First-principles data

Formula  Symmetry  measured  Theory  Atomic volume [Å3/atom]
Ni4Al2BiSb  Pm  -  PET-OMat-S (machine-learned potential)  15.3
rock-salt PbS  -  volume 26.06 Å³/atom (250 K, diffraction)  LDA  24.9
Pb4 Sn1 Te5  R3̄m  -  GGA-PBEsol  33.0
Ba3 Nb2 O12 Sc2 Sr1  P4mm  -  GGA-PBE  14.2
ordered Ta₀.₅Nb₀.₅C  P6̄m2  -  GGA-PBE  11.5
Au3 Pd2  C2/m  -  EAM (force field)  16.1
F2 Sn1  P4₁2₁2  F2 Sn1 (P212121): volume 18.11 Å³/atom (diffraction)  GGA-PBE  20.0
Al2 Ga1 In1 N6 Sc2  C2  -  PET-OMAD-S (machine-learned potential)  10.2
C4 Nb3 Zr1  R3̄m  -  PET-OMAD-S (machine-learned potential)  11.4
δ′-Ti₂N  -  volume 12.58 Å³/atom (diffraction)  GGA-PBE  12.7
Al8 As3 In2 P5 Sb2  Cm  -  r²SCAN  23.8
As4 Ge1 Mg2 Si1  I4̄  -  GGA-PBEsol  24.0
Ag1 La1 O1 S1  P4/nmm  volume 18.74 Å³/atom (diffraction)  r²SCAN  18.8
ordered In₀.₅Ga₀.₅Bi  P4̄m2  -  GGA-PBEsol  27.4
anhydrite (CaSO₄)  Cmcm  volume 12.72 Å³/atom (diffraction)  SevenNet-0 (machine-learned potential)  13.2
Pd6Bi3SbSe4  Cm  -  RPBE  23.1